Computed values

| crystal | space group | case | method | remark | result | experiment |
|---|---|---|---|---|---|---|
| K4Bi3 | Cmcm | - | r²SCAN | doubtful: it includes the strain energy of another functional's geometry | ΔEf -0.48 eV atom⁻¹ | - |
| LuNbO4 | P-4m2 | - | LAK | - | ΔEf -3.22 eV atom⁻¹ | - |
| cubic hafnium monocarbide | #225 | using the TiC cell parameters | WC | - | Poisson's ratio (Hill) 0.272; polycrystalline longitudinal elastic wave velocity vl 7.659 km s⁻¹; transverse elastic wave velocity in the polycrystal 4.285 km s⁻¹; θD from elastic constants 659.5 K | unstrained HfC (NaCl type, Fm-3m): Debye temperature = 549 K (calorimetric); unstrained HfC (cubic, Fm-3m): Poisson's ratio = 0.18 |
| cubic copper dioxide | #227 | - | PBE | - | cell volume per atom 11.8 Å³ per atom | CuO2 (Fmmm): volume = 18.93 Å³/atom (diffraction) |